Benchmark for BaTm2CuO5 (Pnma)

### Static dielectric constant
| source | value | notes |
|---|---|---|
| PBE | 21.8 | calculated |
| PBEsol | 20.3 | calculated |
| PBE+D3 | 20.1 | calculated |
| LDA | 20.6 | calculated |
| r2SCAN+rVV10, with HSE06's ε∞ | 15.9 | calculated |
| revPBE+D3 | 20 | calculated |
| measured | 12.8 | ceramic, microwave frequency |

### Volume
| source | value | notes |
|---|---|---|
| PBEsol | 12.91 Å³/atom | calculated |
| PBE0 | 13.15 Å³/atom | calculated |
| LDA | 12.48 Å³/atom | calculated |
| r2SCAN+rVV10 | 12.98 Å³/atom | calculated |
| r2SCAN+D4 | 13.05 Å³/atom | calculated |
| r2SCANh | 13.06 Å³/atom | calculated |
| HSEsol | 12.75 Å³/atom | calculated |
| RPBE | 14.01 Å³/atom | calculated |
| r2SCAN+U | 13.16 Å³/atom | calculated |
| revPBE | 13.87 Å³/atom | calculated |
| r2SCAN | 13.14 Å³/atom | calculated |
| PBE | 13.53 Å³/atom | calculated |
| HSE06+D3 | 12.73 Å³/atom | calculated |
| HSE06 | 13.15 Å³/atom | calculated |
| measured | 13.39 Å³/atom | diffraction |
| measured | 13.28 Å³/atom | diffraction |